Simulation summary

| Formula | Symmetry | Case | measured | Functional | Remark | Result |
|---|---|---|---|---|---|---|
| Y2SiWO8 | I-4 | - | - | mBJ | doubtful | directional harmonic mean hole mass ⟨1/mh*⟩⁻¹ 4.667 mₑ |
| Ga3Pt12Ir | P4/mmm | - | - | SevenNet-0 (machine-learned potential) | - | stiffness matrix element C44 41.95 GPa; Poisson's ratio (Voigt–Reuss–Hill average) 0.427; longitudinal acoustic velocity (polycrystalline average) 3.862 km s⁻¹; shear sound speed (polycrystalline) 1.379 km s⁻¹; Debye temperature (elastic) 187.6 K |
| AlWO4 | Cmmm | +1.5% uniaxial strain along [010], other dimensions held | - | PET-OMAD-S (machine-learned potential) | - | strain energy per atom 3.070 meV per atom; longitudinal stress in uniaxial tension (+) or compression (−) 6.138 GPa |
| Ru2PbS6 | P-31m | - | - | DFT (LDA) | - | average volume per atom 17.9 A^3/atom |
| MgZn6Te7 | R3m | +0.75% biaxial strain in the (11-20) plane | - | DFT-r2SCAN | - | conduction-band effective mass 0.12 mₑ |
| MnPt6Fe5 | Cmmm | - | - | WC | - | average DOS within approximately ±0.4 eV of the Fermi level 0.852 states/eV per atom; spin polarization ratio near the Fermi energy -27.17 %; highest spin magnetic moment among all atomic sites 3.607 Bohr magnetons |
| Sb2Se2Te | R-3m | -2% uniaxial strain along [0001] | unstrained Sb2Se2Te (R3m): volume = 28.79 Å³/atom (diffraction) | rVV10 | - | average volume per atom 29.8 A^3/atom |
| Nb4Ta2TiZrGe4 | Pmm2 | on the lattice of ZrTiTa2V4Ge4 | - | SOGGA | - | average DOS within approximately ±0.4 eV of the Fermi level 0.446 states/eV per atom |